Calculated properties

Within HSE06 + Boltzmann transport with a constant relaxation time, ThCr2Si2-type YIr2Si2 (r2SCAN structure) (remark: the same calculation in r2SCAN missed its lab check on Hall coefficients for a constant mean free path) is found to have an ordinary R_H at 295 K (H ∥ a, low-field limit, negative if electron-like) of 5.09 ×10⁻¹⁰ m³/C, a normal Hall coefficient at 295 K in a weak magnetic field parallel to c (negative for n-type conduction) of 3.36 ×10⁻¹⁰ m³/C and an ordinary R_H at 295 K (low-field limit, directional average, negative if electron-like) of 4.51 ×10⁻¹⁰ m³/C. Within scalar-relativistic CCSD(T), a two-atom system of uncharged Na and Re in free space (lowest electronic state found, relative to the separate atoms) (remark: not checked against measurements) is found to have an interatomic potential at 0.3 Å of 5008.7 eV, an interatomic potential at 0.35 Å of 3334.4 eV, an interatomic potential at 0.4 Å of 2314.5 eV, an interatomic potential at 0.45 Å of 1654.9 eV, an interatomic potential at 0.5 Å of 1202.8 eV and an interatomic potential at 0.6 Å of 653.4 eV. the aqueous half-reaction [Cr(OH)3(H2O)3] + H⁺ + e⁻ ⇌ [Cr(OH)2(H2O)2] + 2 H2O was studied in r2SCAN-D4/SMD//B3LYP-D4 with 12 explicit outer waters (remark: the method's mean absolute error on like measurements is 0.30 V), where its standard-state reduction potential referenced to SHE equals -0.95 V. an antiparallel bilayer of HfSe2 on ZrSe2 midway between AbC AcB and AbC BaC stacking (sites lettered from the bottom, anions in capitals, strained to a common lattice) was studied in r2SCAN+rVV10 (remark: not checked against measurements), where its relative stacking energy (AbC AcB set to zero) equals 14.12 meV per unit cell, its vdW gap d_vdW (atomic plane to atomic plane) equals 3.268 Å and its potential step (top vacuum minus bottom vacuum) equals 28.5 mV. A Zn atom (neighbours O at 1.92, 1.95 and 1.96 Å; nearest metal Ga at 2.70 Å; 1.92 Å from the defect) at an O vacancy (charge +1; the missing O was bonded to 1 In and 2 Zn; nearest metals Zn at 1.8 Å, In at 1.9 Å, Zn at 1.9 Å, Zn at 2.9 Å and In at 3.0 Å) in amorphous In-Ga-Zn oxide (In:Ga:Zn = 1:1:4) was studied in LAK on r2SCAN geometries (remark: not checked against measurements; a learned potential made the glass; the isotropic part lacks core polarization; this form is never the stable one in HSE06), where its isotropic HFCC of ⁶⁷Zn equals 32.4 MHz, its ⁶⁷Zn HFC tensor principal value of least magnitude equals 23.3 MHz, its ⁶⁷Zn hyperfine coupling A_yy (intermediate-magnitude principal value) equals 27.4 MHz and its largest-magnitude principal component of the zinc-67 hyperfine interaction equals 46.5 MHz. Within PBEsol (partly with r2SCAN force constants) + T-matrix and Boltzmann transport, Fe on Hf's site in monoclinic HfO2 (P21/c) (charge -1, 5 unpaired electrons, no free-carrier scattering, 1e20 defects/cm³) (remark: the same calculation in r2SCAN missed its lab check on dopants that give free carriers; the defect's scattering is probably a little low; leaves out scattering by the defect's spin or reorientation; the host's anharmonic force constants fit less well than usual) is found to have a defect contribution to the mean phonon scattering rate at 1.5 THz of 3.0 ns⁻¹, a defect contribution to the mean phonon scattering rate at 2 THz of 11 ns⁻¹, a defect contribution to the mean phonon scattering rate at 3 THz of 31 ns⁻¹, a defect contribution to the mean phonon scattering rate at 4 THz of 38 ns⁻¹, a defect contribution to the mean phonon scattering rate at 6 THz of 41 ns⁻¹ and a defect contribution to the mean phonon scattering rate at 8 THz of 74 ns⁻¹. Within ωB97X-D3(BJ), gaseous ZnMe2(NMe3) (name: dimethyl(trimethylamine)zinc) is found to have a zinc–carbon distance (centre to ligand) of 1.974 Å, a r(Zn-N) of 2.306 Å, an angle between two Zn–C bonds of 157 ° and a C–Zn–N angle of 102 °. One impact of a neutral 50 eV Ar atom on bare (100) face of Si with tilted dimers in p(2×2) periodicity (incident along the normal, aimed at a point 0.1 Å from the highest Si atom, on a line that passes 0.10 Å from Si at the top and 1.82 Å from Si 1.4 Å below the top, slab at 0 K, depths below the host's highest atom, negative above it) was studied in r2SCAN molecular dynamics (remark: one trajectory, not a mean), where its kinetic energy of the target slab 0.8 fs into the simulation equals 0.00 eV, its kinetic energy of the target slab 5 fs into the simulation equals 0.00 eV, its kinetic energy of the target slab 9.2 fs into the simulation equals 0.01 eV, its kinetic energy of the target slab 13.5 fs into the simulation equals 0.16 eV, its kinetic energy of the target slab 18.1 fs into the simulation equals 6.70 eV and its kinetic energy of the target slab 19.2 fs into the simulation equals 13.54 eV. The reaction In(CH3)3(g) + NH2* → NH(In(CH3)2)* + CH4(g) (exchange with a surface group; the two bonds swap partners) at a surface Al atom on otherwise clean AlN(10-10) (a neighbouring N bears H, 1.23 nm² cell) was studied in ωB97M-V//r2SCAN+rVV10 (remark: not checked against measurements; the reference surface relaxed to a lower form; the surface rearranged as it relaxed), where its E_ads of the unreacted molecule (negative = bound) equals -2.48 eV. dissociative ionization of gaseous ZnF2 into ZnF + F⁺ + 2 e⁻ by electron impact was studied in CCSD(T)//ωB97X-D3(BJ) (remark: not checked against measurements), where its thermochemical threshold E_th(0 K) equals 22.58 eV. Within LC-ωPBE-D3(BJ)/SMD//B3LYP-D4, the aqueous cleavage of the Si-Cl bond of Si(SiH3)3-Cl (a cluster model of silicon after a halogen's etch) by water (helped by F⁻) (3 further explicit waters, etchant at 1 mol/L, direct path with no adduct) (remark: this method missed its lab check) is found to have a free energy of the pre-reaction complex with respect to the isolated reactants at 25 °C of 28.2 kJ mol⁻¹ and a ΔG of the product complex vs. separated reactants (25 °C) of -10.3 kJ mol⁻¹. Within RPBE//r2SCAN+rVV10, the etch reaction MgCl2(s) + PEt3(g) → MgCl2(PEt3)(g) of periodic bulk crystal of MgCl2 (R-3m) (remark: only r2SCAN+rVV10 has a lab check's verdict) is found to have an overall reaction energy, normalised to the number of atoms removed of 0.58 eV. Al-doped Si (Fd-3m, 2.3×10²⁰ cm⁻³, 0.463 at.% substitutional Al) (periodic array of neutral dopants, at the undoped r2SCAN lattice, no spin-orbit coupling) was studied in r²SCAN (remark: not checked against measurements), where its impurity scattering potential for holes (rms matrix element times cell volume) at q = 0.39 Å⁻¹ and 0.12 eV from the valence band edge equals 110 eV Å³. Within PBE0-D3(BJ)//ωB97X-D3(BJ), the gas-phase dissociation Mo(CO)4(N2) → Mo(CO)3(N2) + CO (remark: not checked against measurements) is found to have a dissociation energy at 0 K of 1.67 eV. the Si(OH)F2-OSiH3 cluster model of SiO2 at the second transition state of Si–O cleavage by F⁻(aq) (no further explicit waters, etchant at 1 mol/L, associative path; at this point: Si-O breaks and H transfer) was studied in B3LYP-D4/C-PCM, where its Si-O bond distance (bond to the leaving group) equals 2.558 Å and its magnitude of the imaginary vibrational frequency equals 204 1/cm. Within PBE0-D3(BJ)//ωB97X-D3(BJ), the gas-phase dissociative ionization e⁻ + SiF(NMe2)3 → Si(NMe2)3⁺ + F + 2 e⁻ (remark: not checked against measurements) is found to have a thermochemical threshold E_th(0 K) of 11.73 eV. Within DD-PBE0, an O vacancy in amorphous In-Ga-Zn oxide (In:Ga:Zn = 1:4:1) (mean over samples, Fermi level at the conduction band minimum, against ½O2) (remark: a learned potential made the glass; not checked against measurements) is found to have a formation energy E^f[X^q] of the lowest-energy site, q = +2 of 3.77 eV and a formation energy E^f[X^q] of the lowest-energy site, q = 0 of 2.64 eV. gaseous GaMe2(vinyl)⁺ (doublet, cation of: dimethyl(vinyl)gallium) was studied in ωB97X-D3(BJ), where its Ga Hirshfeld charge equals 0.67 e, its lowest Hirshfeld charge on a single methyl ligand equals 0.02 e, its highest signed partial charge on one Me ligand (Hirshfeld partitioning) equals 0.27 e, its q_Hirshfeld(vinyl) equals 0.05 e, its Hirshfeld spin population on the Ga atom equals 0.15 and its lowest Hirshfeld ligand spin population ρ_s(CH3) equals 0.06. Within LDA, ZrO2 (polar orthorhombic, No. 29) doped with Ba and W on 6.25% and 6.25% of the cation sites respectively (stress-free, one quasi-random Zr28Ba2W2O64 cell, single domain, axis 1 the long one and 3 along the polarization as counted from fluorite) (remark: not checked against measurements) is found to have a piezoelectric modulus e31 of -1.80 C m⁻², a piezoelectric modulus e32 of -1.44 C m⁻², a piezoelectric modulus e15 of -0.18 C m⁻² and a piezoelectric modulus e24 of 1.03 C m⁻². Within GGA-PBEsol, 9R lithium (R-3m, no. 166) is found to have a lattice constant a of 3.0566 Å and a c of 22.4787 Å. In experiments on it, a = 3.101, c = 22.765 Å (20 K, diffraction). A Ge atom occupying a Si lattice site in cubic nickel disilicide (Fm-3m, no. 225) was studied in r²SCAN (remark: not checked against measurements; the real crystal may never be dilute in its defects), where its ΔE_f relative to the most stable Ge site (Ni-rich limit set by E_f = 0 for a native defect) equals 0.00 eV, its ΔE_f relative to the most stable Ge site (Si-rich limit set by E_f = 0 for a native defect) equals 0.00 eV and its defect formation energy relative to the lowest-energy Ge site, with chemical potentials halfway between their extremes equals 0.00 eV. solid SiBr4 (molecular crystal, space group P21/c, 4 formula units per primitive cell) was studied in rev-vdW-DF2 (remark: this method missed its lab check on differences between like compounds), where its zero-point energy contribution to the sublimation enthalpy equals -1.2 kJ mol⁻¹. Within r²SCAN, an O atom (bonded to 1 In and 2 Ga at 1.85 to 2.14 Å) (the higher in coupling of 2 such) in amorphous phase of In-Ga-Zn-O with 2:3:1 cation stoichiometry (defect-free, quenched sample 2) (remark: such values missed their lab check; a learned potential made the glass) is found to have a ¹⁷O quadrupolar coupling constant C_Q of 5.99 MHz and a η (EFG) of 0.47. the gas-phase ion-pair formation e⁻ + NiH(dmap) → Ni(dmap)⁺ + H⁻ + e⁻ (dmap: 1-dimethylamino-2-propoxo) was studied in PBE0-D3(BJ)//ωB97X-D3(BJ) (remark: not checked against measurements), where its thermochemical threshold E_th(0 K) equals 8.49 eV. thermal ALD of Mo on Mo(321) from MoF6, then H2 (doses: 10 Pa for 2 s then 100 Pa for 10 s, with 5 s purges) was studied in a mean-field microkinetic model on rev-vdW-DF2 (worse than guessing on published processes) (remark: this model missed its lab check; every site acts as a step edge in the model; the precursor may go on decomposing, so the real window may end far lower; the film may be impure; by-products leave only because the model's crowding weakens their binding), where its low-temperature edge of the ALD window for temperatures scanned from 50 to 400 °C equals 325 °C and its high-temperature end of the ALD window for a scan from 50 to 400 °C equals 400 °C. A surface N atom (bonded to 2 H and Si, and to F of the adsorbate; donating an H bond to F; level with the adsorbate-free surface's top heavy atom) beside reacted ClF3 (split into ClF2 (with no bond to the surface) and F (on N)) on β-Si3N4(0001) slab terminated by 6.0 NH2 and 6.0 NH per square nanometer of surface (coverage 0.67 per nm²) was studied in r2SCAN on r2SCAN+rVV10 geometries (remark: other products may be lower), where its Bader effective charge of nitrogen in the ground state equals -0.81 e. RhCl(PF3)2* dissociation into RhCl(PF3)* and PF3* on Rh(111) with 3.8 preadsorbed NH per nm² (1.57 nm² cell) was studied in harmonic transition-state theory on optB88-vdW//rev-vdW-DF2 (remark: the same calculation in rev-vdW-DF2 missed its lab check on clean surfaces' barriers; it may split as it lands; may be too fast, as any rise to the separated fragments isn't counted), where its log10 k_fwd (s⁻¹) at 200 °C equals 9.9, its log10 k_fwd (s⁻¹) at 300 °C equals 10.4 and its log10 k_fwd (s⁻¹) at 400 °C equals 10.7. H at an interstitial site neighboring a Cl atom occupying an O lattice site in m-zirconia (in its lowest form at each charge) was studied in HSE (remark: not checked against measurements), where its V_rel (q = -1, E_F = VBM) equals 7.2 Å³ and its relaxation volume in charge state -1 with the Fermi level at the conduction band minimum equals 7.7 Å³. The reaction Si-CH3 + H2O → Si-OH + CH4 of one molecule with one Si-CH3 bond in amorphous SiCN:H dielectric whose H atomic fraction is 39% (represented by Si36N22C28H54) (at one 1.86 Å bond picked for a low transition state, with the attacked Si bonded to 3 N and 1 C, and the leaving C to 3 H and 1 Si at angles of 109°, 112° and 113° to the bond, with the molecule beside it, before it reacts) was studied in r2SCAN+rVV10 (remark: the glass is a bond-switching model), where its Si–C distance (attacked atom to leaving atom) equals 1.87 Å, its Si(attacked)–O(molecule) distance equals 4.82 Å, its d(O_molecule–H_transferred) equals 0.97 Å and its distance d(C–H) between the leaving and transferred atoms equals 2.94 Å. Within transition-state theory with Eckart tunneling on ωB97M-V//ωB97X-D3(BJ), the gas-phase ligand exchange Cu(Me-amd) + Si2H6 → CuH + CH3NC(CH3)N(CH3)SiH2SiH3 (Me-amd: N,N'-dimethylacetamidinate) (remark: not checked against measurements; overstated, as the saddle lies below the reactants; the pair may be trapped as a complex) is found to have a high-pressure-limit log₁₀(reaction efficiency per collision) at 100 °C of -0.1, a high-pressure-limit log₁₀(reaction efficiency per collision) at 200 °C of -0.5, a high-pressure-limit log₁₀(reaction efficiency per collision) at 300 °C of -1.3 and a high-pressure-limit log₁₀(reaction efficiency per collision) at 400 °C of -2.1. (ethylcyclopentadienyl)(pyrrolyl)ruthenium adsorbed on a-SiO2 (4.1 OH/nm²) (1.45 nm² cell) was studied in rev-vdW-DF2//r2SCAN+rVV10 (remark: not checked against measurements; one patch of a glass that a learned potential made; the slab has a lower form), where its adsorption energy for molecular (undissociated) adsorption, negative if favourable equals -1.44 eV. an O vacancy with added NH near the interface of amorphous SiO2 on amorphous InGaZnO4 (3.3 Å into the amorphous InGaZnO4 from interface 1) was studied in HSE (remark: one site in one model; the passivant doesn't stay bonded at the defect; this method missed its lab check), where its isotropic HFCC (14N) of the atom with the largest spin population, charge state +4 equals 21.5 MHz.